Calculated properties

Experiment gives Mn7SiO12 (I41/acd) a density of 4.8 g/cm³ (braunite).
Task: estimate the r²SCAN+U result for tetragonal Mn7SiO12 [I41/acd].
Answer: crystal density 4.77 g/cc and formation energy with respect to competing phases -27 meV/atom

Task: estimate the r2SCAN result for orthorhombic Ti2Sn3Si [Pmma].
Answer: K_0 91 GPa

As measured, CdSe (P63mc) has a volume of 28.05 Å³/atom (diffraction).
Task: estimate the vdW-DF-cx result for trigonal CdSe [P3221].
Answer: atomic volume 24.0 A^3/atom

Task: estimate the r2SCAN result for SbSiTe3 [R-3].
Answer: high-frequency dielectric constant ε_∞ (r2SCAN) 15.14

Q: What does r²SCAN+rVV10 give for tetragonal AgInGeSe4 [I-4]?
A: The crystal density is 5.59 g/cc, the formation energy with respect to competing phases is -16 meV/atom and the atomisation energy per atom is 3.39 eV per atom.

Task: estimate the r²SCAN+rVV10 result for the (100) cubic AuSb surface [Fm-3m].
Answer: vacuum work function 4.63 eV

Q: What does r2SCAN give for tetragonal Sc2VIr5B2 [P4/mbm]?
A: The total magnetic moment per atom is 0.00 Bohr magnetons per atom.

Q: What does r2SCAN give for Nb2BS [P63/mmc]?
A: The crystal density is 6.68 g/cc, the formation energy with respect to competing phases is -12 meV/atom, the atomisation energy per atom is 6.52 eV per atom and the DOS at the Fermi level is 0.32 per eV per atom.

Q: What does r²SCAN+rVV10 give for triclinic Ca10AlTi8NbSi10O50 [P-1]?
A: The crystal density is 3.62 g/cc, the formation energy with respect to competing phases is 2 meV/atom and the atomisation energy per atom is 6.64 eV per atom.

Q: What does r2SCAN give for tetragonal Mg2NiIn8 [P4/mmm]?
A: The K_0 is 52 GPa.

Q: What does r2SCAN give for YPdGa2 [Cmcm]?
A: The total magnetic moment per atom is 0.00 Bohr magnetons per atom.

Q: What does r2SCAN give for CaCdPb [P-62m]?
A: The atomic volume is 27.7 A^3/atom.

Q: What does r2SCAN give for kesterite Ag2ZnSiSe4?
A: The K_0 is 57 GPa.

Task: estimate the anisotropic Eliashberg theory in r²SCAN result for tetragonal Sc4AsSe3 [I4/mmm].
Answer: anisotropic Eliashberg T_c (r2SCAN, with any spin-orbit correction) 0.7 K

Task: estimate the PBEsol result for tetragonal ScZr2In [I4/mmm].
Answer: total magnetic moment per atom 0.00 Bohr magnetons per atom

Task: estimate the HSE06 result for orthorhombic Sc7Au2Te2 [Imm2].
Answer: computed bandgap energy 0.00 eV

Q: What does r2SCAN give for the (0001) hexagonal Mn3Pt surface [P63/mmc]?
A: The vacuum work function is 4.54 eV.

Q: What does r²SCAN+rVV10 give for tetragonal MgGaAlSe4 [I-4]?
A: The atomic volume is 25.1 A^3/atom.

Task: estimate the r2SCAN result for the (321) tetragonal V5Ge3 surface [I4/mcm].
Answer: vacuum work function 4.20 eV

Task: estimate the HSE06 with spin-orbit coupling where it matters, over all directions result for ZnAl2SnP4 [I-42m].
Answer: electron effective mass 0.57 m0

Task: estimate the r2SCAN result for tetragonal Pt5AlP [P4/mmm].
Answer: total magnetic moment per atom 0.00 Bohr magnetons per atom

Task: estimate the Boltzmann equation in r²SCAN+U result for rhombohedral MgMn(CO3)2 [R-3] (remark: without scattering by spins).
Answer: ratio of κ_ph along the most conductive direction to that along the least conductive (300 K, Boltzmann equation, r²SCAN+U) 1.19, smallest principal value of the lattice thermal conductivity tensor at 300 K from the Boltzmann transport equation with r²SCAN+U 7.54 W/m·K and average lattice thermal conductivity at 300 K (r2SCAN+U) 8.51 W/m·K

Task: estimate the r²SCAN+rVV10 result for tetragonal YAgTe2 [P-421m].
Answer: E_f -1.08 eV per atom

Task: estimate the r2SCAN result for tetragonal Ta2W5 [I4/mmm].
Answer: K_0 287 GPa